Crystal  Space group  Case  Functional  Magnetic moment [μB/atom]  experiment
PdPtNi<sub>2</sub>  Cmmm, No. 65  -  revPBE  0.5  -
CaCrSi  P6<sub>3</sub>/mmc, No. 194  -  PBE  0.0  -
EuMg<sub>2</sub>Bi<sub>2</sub>  P-3m1, No. 164  (0001) plane strained biaxially by +2.4%  LDA  1.4  unstrained EuMg2Bi2 (trigonal CaAl2Si2-type, P-3m1): saturation moment per atom 1.36 μB (single crystal, 2 K, SQUID magnetometry)
FeCoNi  Amm2, No. 38  (001) plane strained biaxially by +3%  PBE  1.6  unstrained Fe0.333Co0.333Ni0.333 (alloy, Fm-3m): saturation moment per atom 1.702 μB (5 K, SQUID magnetometry)